Ga₂SeS (P-6m2, No. 187) / PET-OMat-S+D3(BJ) (machine-learned potential) (remark: without LO-TO splitting) / highest phonon wavenumber at q = 0 (without LO–TO splitting) 337 cm⁻¹; vs expt.: GaSe0.5S0.5 (alloy, layered hexagonal, P63/mmc): highest zone-centre phonon 340 cm⁻¹ (Raman spectroscopy)
CdI2-type magnesium iodide (P-3m1, No. 164), +1.6% biaxial (0001) strain at constant perpendicular cell length / GW (G0W0@PBE) / calculated E_g^dir 5.242 eV